DFT results

We ran r²SCAN on TaMoC<sub>2</sub> (P6<sub>3</sub>/mmc, #194) and found that its density is 11.38 g/cm³, its mean distance to the nearest neighbour is 2.220 Å, its lattice constant a is 2.989 Å, its lattice constant c is 11.35 Å and its mean distance from the Ta site to its 6 nearest neighbours is 2.263 Å. We ran HSE06+D3(BJ) on CuSe (Pmmn) and found that its lowest optical phonon at the zone centre (negative if imaginary) is 59.36 cm⁻¹. We ran vdW-DF-cx on ferroelectric LiTaO3 (R3c) (+1.5% biaxial strain in the (0001) plane) and found that its energy relative to the unstrained cell is 3.311 meV/atom and its mean in-plane stress, positive in tension is 3.274 GPa. We ran mBEEF on pyrite IrO<sub>2</sub> and found that its density of states within about 0.4 eV of the Fermi level is 0.614 states/eV per atom. We ran DFT-LDA on Pd<sub>2</sub>PtTi (P4/mmm, #123) and found that its volume is 14 Å³ per atom. We ran r2SCAN+SOC on In<sub>3</sub>AlCu<sub>2</sub>Y<sub>6</sub> (I4mm, #107) and found that its density of states within about 0.4 eV of the Fermi level is 0.603 states/eV per atom. We ran HSE on NiVNaAs<sub>2</sub> (I-4m2, #119) (remark: doubtful: it includes the strain energy of another functional's geometry) and found that its formation energy is -0.5 eV per atom. Measurements on ScS (Fm-3m) find a band gap of 0 eV (a metal, no gap). We ran HSE on ScS (P-6m2, #187) and found that its calculated band gap is 0.0 eV. When Ta<sub>2</sub>CdO<sub>6</sub> (C2/m, #12) is calculated with r2SCAN+D3(BJ), the formation energy is -2.7 eV per atom. We ran r²SCAN on GaTi<sub>2</sub>LaC (P4/mmm, #123) (remark: doubtful: the cells may be in different spin or electronic states, so their differences needn't come from the stated change; without LO-TO splitting) and found that its highest zone-center phonon is 505 cm⁻¹. We ran GGA-PBEsol on ZnRh<sub>2</sub>Mo (Pmmm, #47) and found that its volume is 14 Å³ per atom. When ScHfIr2 (P4/mmm) is calculated with GGA-PBEsol (remark: without LO-TO splitting), the highest zone-center phonon is 276 cm⁻¹. When AlRh<sub>2</sub>Mg (P4/mmm, #123) is calculated with GGA-PBEsol (remark: without LO-TO splitting), the highest zone-center phonon is 359 cm⁻¹. When ZnAgAu<sub>2</sub>Zr<sub>2</sub>Mg<sub>2</sub> (P-4m2, #115) is calculated with PET-MAD-S 1.6 (machine-learned potential), the shear modulus (Hill average) is 26.73 GPa, the Young's modulus (Hill average) is 73.27 GPa, the elastic constant C11 is 144.2 GPa, the elastic constant C12 is 53.80 GPa, the elastic constant C13 is 85.31 GPa and the elastic constant C33 is 112.9 GPa. We ran GGA-PBEsol on half-Heusler MgNaP and found that its lowest optical phonon at the zone centre (negative if imaginary) is 244.2 cm⁻¹, its mean lattice thermal conductivity at 300 K is 6.575 W/(m K) and its mean lattice thermal conductivity at 300 K with a single isotope of each element is 6.685 W/(m K). We ran mBEEF on ZnMgP (C2/m, #12) and found that its formation energy is -0.4 eV per atom. When Cu<sub>3</sub>Ba<sub>2</sub>Se<sub>5</sub> (Cmmm, #65) is calculated with MACE-MPA-0 (machine-learned potential) (remark: without LO-TO splitting), the highest zone-center phonon is 248 cm⁻¹. We ran r²SCAN on Y<sub>3</sub>Sb<sub>2</sub>S (P-3m1, #164) and found that its density is 5.590 g/cm³, its mean distance to the nearest neighbour is 2.968 Å, its lattice constant a is 4.238 Å, its lattice constant c is 10.36 Å and its mean distance from the Y site to its 6 nearest neighbours is 2.997 Å. We ran HSE on K<sub>2</sub>H<sub>6</sub>SiO<sub>6</sub> (R-3, #148) and found that its calculated smallest direct gap is 6.972 eV. We ran MACE-MPA-0 (machine-learned potential) on Ti<sub>2</sub>ZrScAs<sub>2</sub> (I4mm, #107) and found that its bulk modulus is 139 GPa. When NbBiBa<sub>2</sub>O<sub>6</sub> (C2/m, #12) is calculated with GGA-PBEsol, the static dielectric constant is 120. We ran MACE-MPA-0 (machine-learned potential) on Ag<sub>2</sub>Au<sub>4</sub>YLa<sub>5</sub> (I4mm, #107) (remark: without LO-TO splitting) and found that its highest zone-center phonon is 116 cm⁻¹. We ran r²SCAN on SnPb<sub>3</sub>STe<sub>3</sub> (R3m, #160) (+2% uniaxial strain along [0001], other dimensions held) and found that its energy relative to the unstrained cell is 1.040 meV/atom and its uniaxial stress, positive in tension is 0.595 GPa. We ran r²SCAN on Bi<sub>2</sub>Ca<sub>2</sub>O<sub>7</sub> (C2/m, #12) and found that its calculated band gap is 1.5 eV. When Al<sub>4</sub>Rh<sub>2</sub>Ir (Cmmm, #65) is calculated with HSE, the calculated band gap is 0.0 eV. We ran GGA-PBEsol on Mg2LiGaS4 (I-42m) and found that its hole mass (harmonic mean over directions) is 0.702 m_e, its shear modulus (Hill average) is 19.20 GPa, its Young's modulus (Hill average) is 51.20 GPa, its elastic constant C11 is 66.81 GPa and its elastic constant C12 is 39.69 GPa. When Eu2BiSb2 (Immm) is calculated with AM05+U, the density of states within about 0.2 eV of the Fermi level is 0.453 states/eV per atom, the spin polarisation near the Fermi level is 5.79 % and the largest spin moment on one atom is 6.752 μB. We ran r2SCAN+D3(BJ) on RbCsN<sub>3</sub>I (P42<sub>1</sub>2, #90) and found that its mean electronic relative permittivity is 2.821, its long-wavelength refractive index (mean over directions) is 1.680 and its birefringence (extraordinary less ordinary index) is -0.114. When PdCaO<sub>3</sub> (P6<sub>3</sub>mc, #186) (on the lattice of BaPdO3) is calculated with MS1, the calculated smallest direct gap is 2.387 eV. When ordered Ge<sub>2.5</sub>Si<sub>0.5</sub>N<sub>4</sub> (R-3m, #166) is calculated with DFT-LDA, the volume is 9 Å³ per atom. We ran HSE on MgHg2ZnTe4 (R3m) and found that its lowest optical phonon at the zone centre (negative if imaginary) is 20.46 cm⁻¹. When MoNb<sub>4</sub>Ta (Cmmm, #65) is calculated with r²SCAN (remark: without LO-TO splitting), the highest zone-center phonon is 232 cm⁻¹.